First-principles data

crystal; symmetry; method; remark; result; measured
Y4Co3Al16; P4/mmm; r²SCAN; -; "bare conduction-electron plasma energy E_p 2.66 eV; minimum Drude plasma frequency over polarization directions 1.42 eV; lowest plasmon energy 15.56 eV; solar energy absorption of an opaque layer 44 %; visible transmittance T_vis at a film thickness of 10 nm 19 %; hyperbolic spectral bandwidth Δ(ħω) 0.00 eV"; -
ScZrRuRh; P4mm; r²SCAN; -; formation energy -0.87 eV atom⁻¹; -
LiTlSn2Br6; R3; r2SCAN+rVV10; -; "average Bader charge of Li 0.92 e; average Bader charge of Tl 0.69 e; average Bader charge of Sn 1.18 e; average Bader charge of Br -0.66 e"; -
MgPt2In3; Pmc2_1; r²SCAN; -; "CIE L* 82; a* 0.00; b* -1; chroma in the CIE L*a*b* colour space 1"; -
Y3RuIn3Si2; P-62m; r²SCAN; -; g(E_F) 0.32 per eV per atom; -
Mg3Au2; P-3m1; r²SCAN; -; partial DOS of Au 5d states at E_F per eV and Au atom 0.034; -
CrNbSe5; P2_1/m; r2SCAN+rVV10; metallic, and in good metals electrons carry most of the heat; "bulk/shear modulus ratio 1.71; speed of sound (longitudinal) 3.56 km s⁻¹; shear sound velocity 2.04 km s⁻¹; mean sound velocity v_m 2.27 km s⁻¹; characteristic Debye temperature Θ 242 K; lower limit of lattice thermal conductivity 0.55 W/mK"; -
C18H13Cl2N3OS; P-1; r2SCAN+rVV10; -; "electric field gradient V_zz at O 17.6 ×10²¹ V/m²; η of the EFG at O 0.77; magnitude of the O quadrupole coupling constant 10.9 MHz; frequency of the uppermost O NQR line 3.00 MHz; electric field gradient V_zz at S 18.0 ×10²¹ V/m²; η of the EFG at S 0.93"; -
SrMgAu4Zn2; R-3m; r²SCAN; -; "C11 126 GPa; C12 67.3 GPa; C13 48.8 GPa; C33 80.5 GPa; C44 22.0 GPa; C14 -15.7 GPa"; -
Hf3VRu2; P4/mmm; r²SCAN; -; "electric field gradient V_zz at V 4.16 ×10²¹ V/m²; η of the EFG at V 0.00; magnitude of the V quadrupole coupling constant 5.23 MHz; frequency of the uppermost V NQR line 1.12 MHz; electric field gradient V_zz at Ru -3.12 ×10²¹ V/m²; η of the EFG at Ru 0.00"; -
RbCr(SO4)2; P-3; r2SCAN with spin–orbit coupling; -; "MCA constant -0.0047 MJ/m³; magnetocrystalline energy -0.0049 meV per magnetic atom; spin-only saturation magnetization μ₀M_s 0.21 T"; saturation moment per atom 0.25 μB (powder, 1.8 K, magnetisation against field)
Sr2ZnIn2; Amm2; r²SCAN; -; theoretical bandgap 0.00 eV; -